Compound, Space group, Case, experiment, Method, Remark, Result
As1 In6 P5, C222, -, -, r2SCAN meta-GGA, -, me* 0.07 m0
Hf2 O8 Si1 Sn1, I-4m2, +3% isotropic strain within the (001) plane, -, GGA-PBE, -, lattice parameter a 6.949 Å; length of lattice vector c 6.304 Å; ρ_calc 6.892 g cm⁻³; nearest-neighbor distance averaged over all atoms 1.866 Å; minimum first-shell distance around Si 1.663 Å; d_max from Si to its first coordination shell 1.663 Å
C6 Si5 Zr1, P3m1, -, -, SevenNet-0 (machine-learned potential), -, lowest optical-branch frequency at the BZ center (negative for an imaginary mode) 60.03 cm⁻¹
Ag1 Zr3, Pm-3m, -0.5% isotropic strain within the (001) plane, -, GGA-PBE, -, DOS within ~0.2 eV of EF 1.296 states/eV per atom; mean Fermi velocity ⟨vF⟩ 2.870 10⁵ m/s
silicon(IV) oxide (SiO2), P6522, "+1.5% uniaxial deformation along [0001], cell otherwise fixed", "unstrained SiO2 (P42/mnm): optical gap 8.75 eV (single crystal, 290 K, optical absorption threshold)", HSE06 hybrid DFT, -, calculated smallest direct gap 7.476 eV
Cs1 O6 Re2, Fd-3m, -, -, GGA-PBEsol, -, cell volume per atom 15 A^3/atom
zinc monoselenide (ZnSe), R3m, +0.5% isotropic strain within the (0001) plane, "unstrained ZnSe (zincblende, F-43m): band gap 2.7 eV (298 K)", PBE+D4, -, calculated energy band gap 1.3 eV
rutile titanium(IV) oxide, P42/mnm, -1.2% isotropic strain within the (100) plane, "unstrained TiO2 (rutile, P42/mnm): band gap 3.0 eV", GGA-PBE, -, calculated energy band gap 2.0 eV
trigonal Te, P3121, -0.75% biaxial strain in the (11-20) plane, "unstrained Te (hexagonal, P3121): band gap 0.33 eV", DFT-LDA, doubtful: the gap is so narrow that the bands may be crossed or inverted, calculated smallest direct gap 0.027 eV
C5 Mo1 Zr4, R-3m, uniaxial strain ε = +0.8% along [0001], -, r2SCAN meta-GGA, -, cell volume per atom 13 A^3/atom
Al4 Fe4 Nd1 Ni4, I4/mmm, -, -, GGA-PBE, -, ΔEf -0.3 eV/atom
PbZnSeTe, P3m1, -, -, mBJ, -, hole effective mass (harmonic mean over directions) 0.450 m0
Na1 Te2 Yb1, R-3m, -, -, r2SCAN meta-GGA, -, cell volume per atom 31 A^3/atom
Ba1 Hf2 O6 Sr1, P4/mmm, uniaxial strain ε = -1% along [010], -, GGA-PBE, -, elastic strain energy 1.163 meV atom⁻¹; uniaxial stress (tension positive) -2.425 GPa
In2 O6 Sr1 Ti1, R32, -, -, AM05, doubtful, hole effective mass (harmonic mean over directions) 1.921 m0
Ga1 N3 Sc1 Y1, P3m1, -, -, HSE06 hybrid DFT, -, calculated energy band gap 1.7 eV